{"formula": "Zr6FeBi2", "sg": "P-62m, hexagonal", "xc": "HSE06", "mean atomic volume [A^3/atom]": 21.8}
{"formula": "ZrNiGe4", "sg": "P4/mmm, tetragonal", "case": "+1% biaxial strain parallel to (001)", "xc": "PBEsol", "mean atomic volume [A^3/atom]": 17.6}
{"formula": "KP6", "sg": "Pm-3m, cubic", "xc": "LDA", "mean atomic volume [A^3/atom]": 27.8}
{"formula": "RuCuP", "sg": "F-43m, cubic", "xc": "r2SCAN", "mean atomic volume [A^3/atom]": 13.4}
{"formula": "MgCdHg4S6", "sg": "Cm", "case": "-0.8% uniaxial strain along [100]", "xc": "PBEsol", "mean atomic volume [A^3/atom]": 24.8}
{"formula": "HgSe", "sg": "R3m, rhombohedral", "xc": "PBEsol", "mean atomic volume [A^3/atom]": 29.0, "expt.": "HgSe (F-43m): volume = 28.15 Å³/atom (diffraction)"}
{"formula": "C20H18", "sg": "C2, monoclinic", "xc": "PET-MAD-S 1.6+D3(BJ) (machine-learned potential)", "mean atomic volume [A^3/atom]": 8.8, "expt.": "volume = 9.16 Å³/atom (130 K, diffraction)"}
{"formula": "Ti3Ag", "sg": "Pm-3m", "xc": "PBEsol", "mean atomic volume [A^3/atom]": 16.4, "expt.": "Ti3Ag (P4/mmm): volume = 17.31 Å³/atom (diffraction)"}
{"formula": "WNbS4", "sg": "P-6m2, hexagonal", "xc": "rev-vdW-DF2", "mean atomic volume [A^3/atom]": 18.6}
{"formula": "Y2Ru2O7 pyrochlore", "case": "-2% biaxial strain parallel to (001)", "xc": "r2SCAN", "mean atomic volume [A^3/atom]": 11.7}
{"formula": "hematite (Fe2O3)", "case": "at 5 GPa", "xc": "r2SCAN", "remark": "doubtful: the run may have ended in a false, metastable or unconverged electronic or spin state", "mean atomic volume [A^3/atom]": 8.6, "expt.": "Fe2O3 (R-3c) at ambient pressure: volume = 10.06 Å³/atom (diffraction)"}
{"formula": "Nb2SnVS8", "sg": "Pmm2, orthorhombic", "xc": "r2SCAN+D3(BJ)", "mean atomic volume [A^3/atom]": 20.1}
{"formula": "EuOBr", "sg": "R-3m", "xc": "PBEsol", "mean atomic volume [A^3/atom]": 21.7, "expt.": "EuOBr (P4/nmm): volume = 20.57 Å³/atom (diffraction)"}
{"formula": "W4S4Te3Se", "sg": "Cm, monoclinic", "xc": "rev-vdW-DF2", "mean atomic volume [A^3/atom]": 20.9}
{"formula": "CsAlS2", "sg": "R-3m", "xc": "r2SCAN", "mean atomic volume [A^3/atom]": 23.2}
{"formula": "VWMnGe", "sg": "F-43m, cubic", "xc": "r2SCAN", "remark": "not the ground state; doubtful", "mean atomic volume [A^3/atom]": 13.3}
{"formula": "InHCl2", "sg": "P21/m", "xc": "rev-vdW-DF2", "mean atomic volume [A^3/atom]": 26.2}
{"formula": "TiRhCoCd", "sg": "F-43m, cubic", "xc": "PBEsol", "mean atomic volume [A^3/atom]": 14.2}
{"formula": "GaAl4AsSb4", "sg": "Imm2, orthorhombic", "case": "at 1 GPa", "xc": "r2SCAN", "mean atomic volume [A^3/atom]": 27.6}
{"formula": "C4H10N4O2", "sg": "P2_1/c, monoclinic", "xc": "HSE06+D3", "mean atomic volume [A^3/atom]": 7.9, "expt.": "volume = 8.16 Å³/atom (173 K, diffraction)"}
{"formula": "Au2SnSb2", "sg": "R-3m, rhombohedral", "xc": "PBEsol", "mean atomic volume [A^3/atom]": 23.5}
{"formula": "Cu2Al2SiGeSe8", "sg": "C2, monoclinic", "xc": "PBEsol", "mean atomic volume [A^3/atom]": 22.9}
{"formula": "Cr2Cu3Ge", "sg": "P6_3/mmc, hexagonal", "xc": "PBEsol", "remark": "not the ground state", "mean atomic volume [A^3/atom]": 13.0}
{"formula": "CdZn3S2Se2", "sg": "Pmm2, orthorhombic", "xc": "PET-MAD-S 1.6 (machine-learned potential)", "mean atomic volume [A^3/atom]": 22.5}